DFT results

BaCd2Sb2 [P-3m1], on the lattice of BaCd2As2
functional: r²SCAN
calculated minimum direct energy gap: 0.809 eV

Cd5 Se1 Te4 [R3m], +0.8% (0001) biaxial strain
functional: PBE
calculated minimum direct energy gap: 0.333 eV
lab value: unstrained Cd5 Se1 Te4 (alloy, F-43m): band gap = 1.43 eV (photoluminescence)